Computed values

hybrid DFT (HSE06) run on ordered Cd₀.₅Hg₀.₅Se [P3m1, no. 156], (112̄0) surface, 6.6 Å thin film finished: IP = 6.26 eV
DFT (r2SCAN) run on chalcopyrite copper indium diselenide, (110) surface, 6.1 Å thin film finished: IP = 5.32 eV [observed: CuInSe2 (I-42d): ionisation energy 5.65 eV (single crystal, (011) face, photoelectron spectroscopy)]